DFT (LDA) run on hexagonal delafossite copper scandium oxide finished: volume = 12.2 Å³ per atom [measured: volume = 12.77 Å³/atom (100 K, diffraction)]
hybrid DFT (HSE06) run on AlBN2 [P-3m1] finished: calculated band gap = 3.35 eV
WC run on HfZr3O8 [Pmmm], at 3 GPa finished: calculated smallest direct gap = 3.352 eV
SCAN run on cubic titanium (Ti) [Fm-3m, No. 225] finished: volume = 17.4 Å³ per atom [measured: Ti (P63/mmc): volume = 17.64 Å³/atom (diffraction)]
DFT (r2SCAN) run on rhombohedral ordered AlAs0.5Sb0.5 [R3m, No. 160] (remark: without LO-TO splitting) finished: highest zone-center phonon frequency = 361 cm⁻¹
DFT (PBEsol) run on KScTi2O6 [Pmm2] finished: longest distance from K to its first shell of neighbours = 3.138 Å
rev-vdW-DF2 run on Cu2CdPbS4 [P4mm] finished: density = 5.585 g/cm³, mean distance to the nearest neighbour = 2.455 Å, lattice constant a = 4.717 Å, lattice constant c = 7.684 Å, mean distance from the S site to its first shell of neighbours = 2.450 Å
DFT (PBEsol) run on In3SbTe6, two-dimensional structure, keeping the Bi3SbTe6 lattice (remark: doubtful) finished: electron affinity = 4.90 eV